Within r²SCAN, Ta2O5 in C2/m (+1.5% shear strain between [001] and [010]) (remark: doubtful: it relaxed to a cell whose proportions differ from the given one's by over 8%) is found to have a computed direct gap Eg,dir of 3.751 eV. Measurements on unstrained Ta2O5 (Amm2) find a band gap of 4.0 eV (powder, diffuse reflectance). Within HSE06+D3(BJ), SbAs3Se6 in P21/m is found to have a computed direct gap Eg,dir of 1.121 eV.